Computed values

r²SCAN predicts that monoclinic Pb2(SO4)F2 (lead fluoride sulfate) (C2/c, No. 15) has an average Bader charge of Pb of 1.61 e, an average Bader charge of S of 4.06 e, an average Bader charge of O of -1.42 e and an average Bader charge of F of -0.80 e.

GW (G0W0 from r²SCAN) predicts that triclinic Ba2V2O7 (barium pyrovanadate) (P-1, No. 2) has a computed Eg of 5.11 eV.

r²SCAN gives trigonal BiZnInF6 (P312, No. 149) a bulk modulus of 29 GPa.

r²SCAN gives VCoB3 (Cmcm) an average Bader charge of V of 1.33 e, an average Bader charge of Co of 0.23 e and an average Bader charge of B of -0.52 e.

r²SCAN predicts that HfAu3 (Pmmn) has a σ_abs/V for a small spherical nanoparticle in water at λ = 400–700 nm of 17 μm²/μm³ and a σ_abs/V for a small spherical nanoparticle in water at λ = 700–1350 nm of 5.4 μm²/μm³.

r²SCAN predicts that LaIrAuSn2 (P21/m) has an average Bader charge of La of 1.63 e, an average Bader charge of Ir of -1.54 e, an average Bader charge of Au of -0.87 e and an average Bader charge of Sn of 0.39 e.

r²SCAN+U gives rhombohedral MnTi(PO4)2 (R3, No. 146) a K/G of 2.21, a longitudinal elastic wave velocity (vl) of 7.72 km/s, a shear-wave speed cs of 4.10 km/s, an average sound velocity of 4.58 km/s, a Debye temperature of 588 K and a κ_min of 1.6 W m-1 K-1.

r²SCAN gives D023 ZrAl3 (I4/mmm) an elastic shear modulus of 91.1 GPa, a Young's modulus E of 214 GPa, a Poisson ratio of 0.18, a D_calc of 4.15 g/cm^3, a bulk modulus of elasticity of 110 GPa and an A^U of 0.07. Experimentally, it has a Young's modulus of 196 GPa (tetragonal), a Poisson's ratio of 0.19 (single crystal) and a density of 4.1 g/cm³ (tetragonal).

r²SCAN predicts that ZrNb2Ga (Cmcm) has a Zr-4d N(EF) per eV per Zr atom of 1.07, a Nb-4d N(EF) per eV per Nb atom of 0.85, a Ga-4s N(EF) per eV per Ga atom of 0.030 and a Ga-4p N(EF) per eV per Ga atom of 0.32.

r²SCAN predicts that rhombohedral Ni3Au2Sn2 (R-3m, No. 166) has an imaginary dielectric function ε2 (interband only) at 0.5 eV of 67, an imaginary dielectric function ε2 (interband only) at 0.75 eV of 41, an imaginary dielectric function ε2 (interband only) at 1 eV of 22, an imaginary dielectric function ε2 (interband only) at 1.25 eV of 23, an imaginary dielectric function ε2 (interband only) at 1.5 eV of 17 and an imaginary dielectric function ε2 (interband only) at 2 eV of 12.

r²SCAN predicts that Hf3TiN2 (Amm2) has a minimum Ti–N interatomic distance of 2.10 Å and a minimum Hf–N interatomic distance of 2.21 Å.

r²SCAN gives SrCaNBr (R3m) an energy offset between the first and second valence bands of 0.01 eV.

r²SCAN+rVV10 predicts that WMo2Se4S2 (P3m1) has an average Bader volume of W of 13.2 Å3, an average Bader volume of Mo of 13.6 Å3, an average Bader volume of Se of 24.2 Å3 and an average Bader volume of S of 23.0 Å3.

r²SCAN predicts that Pd6ZnBi (P4/mmm) has an elastic shear modulus of 39.3 GPa, a Young's modulus E of 109 GPa, a Poisson ratio of 0.38, a D_calc of 12 g/cm^3, a bulk modulus of elasticity of 156 GPa and an A^U of 1.5.

r²SCAN+rVV10 predicts that ScH2Cl3 (P63/mmc) has a NN H–H separation of 0.74 Å and a minimum Sc–Cl interatomic distance of 2.49 Å.

r²SCAN gives rhombohedral BiZnF6 (R-3, No. 148) a wavelength at the reflectance minimum of 480 nm and a reflectance at the dip of 1 %.